Computed values

Within GFN1-xTB (tight binding), titanium dioxide in Pnma, no. 62 (+1.5% biaxial strain in the (001) plane) (remark: doubtful: it relaxed to a cell whose proportions differ from the given one's by over 8%) is found to have a m_h* (harmonic average over directions) of 1.260 mₑ, an E_strained − E_unstrained of 1.094 meV/atom and an avg. in-plane stress (+ = tension) of 0.813 GPa. When unstrained TiO2 (anatase, I41/amd) is measured, the hole mass is 0.8 m_e.
Rb2LuAgI6 in Fm-3m was studied in PBE+D3, where its m_h* (harmonic average over directions) equals 0.476 mₑ.
Within r2SCAN+rVV10, B2NAs in P-6m2 is found to have a m_h* (harmonic average over directions) of 0.114 mₑ.
Within GGA-PBEsol, SrSnZr2O6 in Pmm2 (remark: doubtful) is found to have a m_h* (harmonic average over directions) of 2.014 mₑ.
Within GGA-PBE, cubic cesium lead bromide (-2.4% uniaxial strain along [110]) is found to have a m_h* (harmonic average over directions) of 0.178 mₑ, an E_strained − E_unstrained of 1.149 meV/atom and a uniaxial tensile stress (negative in compression) of -0.352 GPa. In the lab, unstrained CsPbBr3 (Pnma) shows a hole mass of 0.24 m_e (single crystal, angle-resolved photoelectron spectroscopy).
Within LAK, In3BN4 in P3m1 is found to have a m_h* (harmonic average over directions) of 0.208 mₑ.
ordered Ga0.75Al0.25N in C2/m, no. 12 (on the lattice of Sc3AlN4) was studied in GLLB-SC, where its m_h* (harmonic average over directions) equals 0.887 mₑ.
ordered W0.25Mo0.75S1.5Se0.5 in Cm, no. 8 was studied in r2SCAN+rVV10, where its m_h* (harmonic average over directions) equals 0.776 mₑ.
InGa2P3 (indium gallium phosphide) in I-4m2, no. 119 (-2.4% uniaxial strain along [100]) was studied in r²SCAN, where its m_h* (harmonic average over directions) equals 0.225 mₑ, its E_strained − E_unstrained equals 5.177 meV/atom and its uniaxial tensile stress (negative in compression) equals -3.179 GPa.
sodium hydroxide in R3m, no. 160 (+0.75% shear strain between [0001] and [11-20]) was studied in mBJ (remark: doubtful), where its m_h* (harmonic average over directions) equals 2.658 mₑ.
LuTaO4 in P2/c was studied in GGA-PBE (remark: doubtful), where its m_h* (harmonic average over directions) equals 2.132 mₑ.
K6ZnS4 in P63mc was studied in r2SCAN+D3(BJ) (remark: doubtful), where its m_h* (harmonic average over directions) equals 1.561 mₑ.
ordered PbHf0.5Ti0.5O3 in I4mm, no. 107 was studied in GGA-PBEsol, where its m_h* (harmonic average over directions) equals 0.492 mₑ.
rubidium trisulfide in Cmc21, no. 36 (-0.5% biaxial strain in the (100) plane) was studied in GLLB-SC (remark: doubtful), where its m_h* (harmonic average over directions) equals 4.577 mₑ.
SnCdO2 (tin cadmium oxide) in P4/nmm, no. 129 was studied in rev-vdW-DF2, where its m_h* (harmonic average over directions) equals 0.812 mₑ.
Within r²SCAN, a freestanding sheet of HfSn3Se6S2 (+0.75% biaxial strain in its plane) (remark: doubtful) is found to have a m_h* (harmonic average over directions) of 0.486 mₑ.
Within GGA-PBE, ordered ZnSe0.5Te0.5 in P3m1, no. 156 (-2% biaxial strain in the (10-10) plane) is found to have a m_h* (harmonic average over directions) of 0.210 mₑ, an E_strained − E_unstrained of 6.540 meV/atom and an avg. in-plane stress (+ = tension) of -1.927 GPa.
Within GLLB-SC, MgZn3O4 in Cc is found to have a m_h* (harmonic average over directions) of 0.850 mₑ.
Te2SiO6 in P21/c, no. 14 was studied in PW91, where its m_h* (harmonic average over directions) equals 1.886 mₑ.
Within DFT-LDA, bismuth selenoiodide in Pnma, no. 62 (remark: doubtful) is found to have a m_h* (harmonic average over directions) of 0.541 mₑ.
Within GGA-PBEsol, SrPbZr2O6 in Pmm2 (-0.8% biaxial strain in the (010) plane) (remark: doubtful) is found to have a m_h* (harmonic average over directions) of 1.879 mₑ.
Within r²SCAN, hexagonal gallium phosphide is found to have a m_h* (harmonic average over directions) of 0.275 mₑ, a G_H of 55.32 GPa, an E_Hill of 137.8 GPa, a C11 of 170.9 GPa and a C12 of 57.85 GPa. Experimentally, GaP (F-43m) has a shear modulus of 56.5 GPa and a Young's modulus of 140 GPa. Experimentally, GaP (phase not stated) has a hole mass of 0.6 m_e (4 K).
SnBi4Te7 (tin bismuth telluride) in P-3m1, no. 164 (+1.2% biaxial strain in the (0001) plane) was studied in rev-vdW-DF2 (remark: doubtful: the gap is so narrow that the bands may be inverted), where its m_h* (harmonic average over directions) equals 0.078 mₑ.
Within r2SCAN+D3(BJ)-ATM, B6N5P in Cm (+2% biaxial strain in the (010) plane, other dimensions held) is found to have a m_h* (harmonic average over directions) of 0.314 mₑ, an E_strained − E_unstrained of 14.12 meV/atom and an avg. in-plane stress (+ = tension) of 15.90 GPa.
defect chalcopyrite cadmium gallium selenide (+2% biaxial strain in the (110) plane, other dimensions held) was studied in GLLB-SC, where its m_h* (harmonic average over directions) equals 0.431 mₑ.
ordered Cd0.75Zn0.25Te in Cm, no. 8 (+1.5% biaxial strain in the (001) plane) was studied in GGA-PBEsol, where its m_h* (harmonic average over directions) equals 0.189 mₑ, its E_strained − E_unstrained equals 2.376 meV/atom and its avg. in-plane stress (+ = tension) equals 0.848 GPa.
β-zinc pyrovanadate in C2/m, no. 12 (+3% biaxial strain in the (010) plane) was studied in mBJ (remark: doubtful), where its m_h* (harmonic average over directions) equals 1.632 mₑ.
Within WC, palmierite-type strontium orthovanadate (remark: doubtful) is found to have a m_h* (harmonic average over directions) of 1.991 mₑ.
ordered Sn0.5Ge0.25Si0.25O2 in Imm2, no. 44 (-1.2% biaxial strain in the (001) plane) was studied in GGA-PBE, where its m_h* (harmonic average over directions) equals 1.405 mₑ, its E_strained − E_unstrained equals 3.148 meV/atom and its avg. in-plane stress (+ = tension) equals -3.607 GPa.
ordered PbS0.2Se0.2Te0.6 in I4mm, no. 107 was studied in DFT-LDA, where its m_h* (harmonic average over directions) equals 0.102 mₑ.
Within GGA-PBEsol, ordered CdS0.2Se0.8 in R3m, no. 160 is found to have a m_h* (harmonic average over directions) of 0.154 mₑ.
Within optB88-vdW, Ga2InBN4 in P3m1 is found to have a m_h* (harmonic average over directions) of 0.585 mₑ.